At the DFT-PBEsol level, rhombohedral CdZn4S5 (space group R3m) (uniaxial strain ∥ [0001]: +2.25%) shows a cell volume per atom of 20.5 Å³ per atom.

According to PET-OMat-S (machine-learned potential), L12 LiAu3 has a cell volume per atom of 16.7 Å³ per atom. Experimentally, it has a volume of 15.68 Å³/atom (diffraction).

According to SevenNet-l3i5 (machine-learned potential), monoclinic Ga4AlAs3Sb2 (space group Cm) (+1.6% isotropic strain within the (001) plane) has a cell volume per atom of 26.5 Å³ per atom.

At the PET-OMat-S (machine-learned potential) level, fcc Rb shows a cell volume per atom of 91.4 Å³ per atom. Experiment gives Rb (Im-3m) a volume of 88.37 Å³/atom (77 K, diffraction).

At the DFT-PBEsol level, GeFe2O4 (space group Fd-3m) (+2.4% biaxial strain in the (110) plane) shows a cell volume per atom of 10.6 Å³ per atom. In the lab, unstrained GeFe2O4 (Fd-3m) shows a volume of 10.63 Å³/atom (diffraction).

According to PET-OMat-S (machine-learned potential), monoclinic PdCu4Al4Sn (space group Cm) (+1.5% isotropic strain within the (001) plane) has a cell volume per atom of 15.5 Å³ per atom.

According to PET-OMAD-S (machine-learned potential), Pb2ZrNbO6 (space group P4/mmm) (+2% uniaxial strain along [001]) has a cell volume per atom of 13.8 Å³ per atom.

According to DFT-PBEsol, wurtzite MgTe (space group P6_3mc) has a cell volume per atom of 33.4 Å³ per atom. In experiments on MgTe (P63mc), the volume is 33.00 Å³/atom (diffraction).